First-principles data

[HSE06] double perovskite La2MgGeO6, point defect Al_Ge, sublattice concentration 1/4: calculated widest gap near the Fermi level = 5.778 eV, calculated gap between filled and empty levels = 0.000 eV, net spin moment of the cell = 1 μB, largest spin moment on one atom = 0.074 μB
[r2SCAN+D3(BJ)] orthorhombic ThSrBr6 (Pmma), atomically thin sheet, layer number N = 1: cleavage energy = 0.2 J/m2
[SevenNet-0 (machine-learned potential)] rhombohedral SnCd2SiO6 (R3), point defect V_O^{×} (next to 1 Si), 40-atom simulation cell, with respect to the elemental phases: defect formation energy = 3.7 eV
[vdW-DF-cx] trigonal Cu2AgCo2 (P3m1): density of states within about 0.4 eV of the Fermi level = 0.750 states/eV per atom, spin polarisation near the Fermi level = -48.32 %, largest spin moment on one atom = 1.559 μB
[r2SCAN] monoclinic Ga5PAs3Sb (Cm), point defect S_Sb, sublattice concentration 1/5 (remark: doubtful): substitution energy = -0.3 eV
[PBEsol] MgSc3In2, (10-10) film, about 9 Å thick ({211} on the underlying cubic axes), with Al for the outermost In: density of states within about 0.2 eV of the Fermi level = 1.143 states/eV per atom
[DD-RSH-CAM] ZrO2 (Pca21), In substituting for Zr, 1 in 8 (remark: doubtful: the result may owe much to the strain of another method's geometry): calculated widest gap near the Fermi level = 4.385 eV, calculated gap between filled and empty levels = 1.882 eV, largest spin moment on one atom = 0.776 μB; vs measured: undoped ZrO2 (P21/c): band gap 5.5 eV
[r2SCAN] tetragonal NbSc2Si2 (P4/mbm): energy of formation = -0.7 eV/atom